Simulation summary

According to PBE, wurtzite MgTe has a ΔEf of -0.88 eV/atom. Experiment gives it a formation enthalpy of -209.3 kJ/mol (wurtzite, 298 K).

At the r²SCAN level, FeLa2O6Sc (R-3, #148) (at 20 GPa) shows a net magnetic moment μ of 0.50 μ_B/atom.

At the SevenNet-l3i5 (machine-learned potential) level, C7Si5 (Cm, #8) (remark: without LO-TO splitting) shows a highest-frequency Γ mode without LO–TO splitting of 1334 cm-1.

At the PBEsol level, KBe2BO3F2 (R-3c) (-1.2% uniaxial strain along [0001]) shows a mean transverse normal strain of 0.071 %.

According to PBE+D3, O2Si (I-4, #82) (+1.5% biaxial strain in the (110) plane) has a calculated smallest valence-to-conduction band gap at the same k-point of 5.559 eV. As measured, unstrained O2Si (P42/mnm) has an optical gap of 8.75 eV (single crystal, 290 K, optical absorption threshold).

According to PBEsol, B6Fe4La3Ru4 (Fmm2, #42) has a d_max from Ru to its first coordination shell of 2.257 Å.

At the PBE level, L10 FeNi (P4/mmm, #123) shows a net magnetic moment μ of 1.62 μ_B/atom. Measurements on FeNi (alloy, Fm-3m) find a saturation moment per atom of 1.64 μB (magnetic induction).

According to PBE+U, Na2O9Si3V (R3, #146) has a net magnetic moment μ of 0.07 μ_B/atom.

At the PBEsol level, Se2TeY2 (I-4m2, #119) shows a hole conductivity effective mass (directional harmonic mean) of 0.972 m0.

At the PBE level, ordered Sn0.2Ge0.4Si0.4 (R3m, #160) (-3.6% biaxial strain in the (0001) plane, other dimensions held) shows an average distance from each atom to its closest neighbor of 2.426 Å, a shortest bond length from Sn to its first coordination sphere of 2.557 Å and a d_max from Sn to its first coordination shell of 2.733 Å.

According to SevenNet-0 (machine-learned potential), Br5CoCs3 (I4/mcm, #140) has an average volume per atom of 41.5 Å^3/atom. As measured, it has a volume of 37.39 Å³/atom (diffraction).

At the PBE level, MgCd2ZnTe4 (Cm) (-0.5% uniaxial strain along [001]) shows a unit-cell parameter a of 15.21 Å, a lattice parameter b of 4.592 Å, a unit-cell edge length c of 7.911 Å, a volumetric mass density of 5.036 g cm⁻³, an average distance from each atom to its closest neighbor of 2.761 Å and a shortest bond length from Zn to its first coordination sphere of 2.682 Å.

At the MEAM (force field) level, CoFe2Ni (P4mm, #99) shows a second-order elastic constant C44 of 128.7 GPa and a polycrystalline Poisson's ratio ν (Hill average) of 0.366.

At the PBE level, Ga6NbV (C2/m, #12) (+4.5% shear strain between [100] and [010]) shows an average DOS within approximately ±0.2 eV of the Fermi level of 0.198 states/eV per atom.

At the LDA level, rutile MoO2 (at 5 GPa, started as rutile) shows an average DOS within approximately ±0.2 eV of the Fermi level of 1.005 states/eV per atom, a degree of spin polarisation around EF of 29.66 % and a largest local spin magnetic moment μ_spin of 1.107 Bohr magnetons.

According to PBEsol, InN8Sc3Y4 (P2/m, #10) (+2% uniaxial strain along [001]) (remark: doubtful) has an effective mass of electrons of 0.23 m0.

According to PBEsol, KNaNbO6Ta (R3, #146) (remark: doubtful) has a hole conductivity effective mass (directional harmonic mean) of 4.275 m0.

At the PBE level, NbS4V (Cmmm, #65) (+3% biaxial strain in the (001) plane, other dimensions held) shows an average distance from each atom to its closest neighbor of 2.398 Å, a shortest bond length from Nb to its first coordination sphere of 2.432 Å and a d_max from Nb to its first coordination shell of 2.592 Å.

According to PBE, Co3NiSi8 (Pmmm, #47) (+3% uniaxial strain along [001]) has an average volume per atom of 13.0 Å^3/atom.

At the PBEsol level, Bi2O8PV (I-4, #82) shows an average volume per atom of 12.1 Å^3/atom.

At the PBE level, Al2NP (P-4m2, #115) shows a bulk modulus of 119 GPa.

At the optB88-vdW level, HfO6Pb2Sn (Fm-3m, #225) (at 4.5 GPa) shows an effective mass of electrons of 0.28 m0.

According to PBE, Ge2N4Sn (Imma, #74) has a unit-cell parameter a of 6.072 Å, a lattice parameter b of 6.116 Å, a unit-cell edge length c of 8.593 Å, a volumetric mass density of 6.660 g cm⁻³, an average distance from each atom to its closest neighbor of 1.982 Å and a shortest bond length from Sn to its first coordination sphere of 2.146 Å.

According to LDA, BaHfNi4Al6 (P6/mmm) (-2.4% biaxial strain in the (0001) plane) has an average DOS within approximately ±0.4 eV of the Fermi level of 0.541 states/eV per atom.

At the PBEsol level, ordered W0.75Mo0.25O3 (P4mm, #99) (remark: doubtful) shows an effective mass of electrons of 0.23 m0.

At the PBEsol+SOC level, NSc (Fm-3m, #225) (on the lattice of TiN) shows a calculated bandgap of 0.00 eV. Experiment gives unstrained NSc (Fm-3m) a band gap of 0.9 eV.

According to PBE, Au2Lu (I4/mmm, #139) (remark: doubtful) has a mean Fermi speed of 7.238 10⁵ m/s.

At the r²SCAN level, KNbSe3 (R3m) shows an average volume per atom of 27.7 Å^3/atom.

According to PBE, C4Ge2HfSi5 (Pmm2, #25) (+1.6% biaxial strain in the (100) plane) (remark: doubtful) has a strain energy of 6.300 meV per atom.

According to rev-vdW-DF2, MoSeTe3W (P3m1, #156) (+1.2% biaxial strain in the (0001) plane) has a strain energy of 3.179 meV per atom and a ⟨σ∥⟩ (tension positive) of 1.872 GPa.

According to PBE, AlAsInP (Pmm2, #25) has a calculated bandgap of 1.08 eV.

According to PBEsol, WC-type MoP has an average DOS within approximately ±0.2 eV of the Fermi level of 0.383 states/eV per atom and a mean Fermi speed of 6.330 10⁵ m/s.